## AgFeSe2 [Pna21]
r2SCAN results
stabilization energy of the best altermagnetic state over the best non-altermagnetic state: 82.3 meV per magnetic atom
mean altermagnetic spin-splitting energy ⟨ΔE⟩: 0.015 eV
largest altermagnetic band splitting: 0.14 eV

## Cs2RuH6Te [Cm, monoclinic]
r2SCAN results
Bader charge on H: -0.23 e

## RhO2H [P212121]
r2SCAN results
density: 6.90 g/cm³
energy relative to the most stable decomposition products: -68 meV atom⁻¹

## Cs2AgI [R-3m, rhombohedral]
HSE06 results
net spin moment: 0.00 μB/atom

## SrSiB2O6 [P1]
r2SCAN results
calculated bandgap: 6.19 eV

## CaPd2Br6 [P-31c]
r2SCAN results
V/N: 26.5 Å³ per atom

## Sr2OsO5 [C2/c, monoclinic]
a learned potential, on a structure that the potential relaxed and DFT didn't results
volume after relaxation with a machine-learning interatomic potential instead of DFT: 13.55 Å³ per atom
energy of formation ΔE_f from a machine-learned interatomic potential at the geometry optimized with that potential rather than DFT: -2.184 eV per atom
MLIP energy above competing phases (MLIP-relaxed structure, no DFT relaxation): 55 meV atom⁻¹

## Fe2CoH [Immm, orthorhombic]
r2SCAN results
E_f: 0.03 eV per atom

## Cu2Be3Se4 [P-4m2, tetragonal]
r2SCAN results
net spin moment: 0.00 μB/atom

## YMn2Ge2 [I4/mmm, tetragonal]
PBEsol results
net spin moment: 0.00 μB/atom

## LiFeF4 [Cmmm]
r2SCAN+U results
maximum on-site magnetic moment: 4.03 Bohr magnetons
spontaneous magnetization: 0.00 T
energy change from FM to the most stable non-FM ordering: -5 meV per magnetic atom

## LiAlSi2O6 [P1, triclinic]
r2SCAN results
V/N: 14.9 Å³ per atom
observed: LiAlSi2O6 (C2/c): volume 9.71 Å³/atom (54 K, diffraction)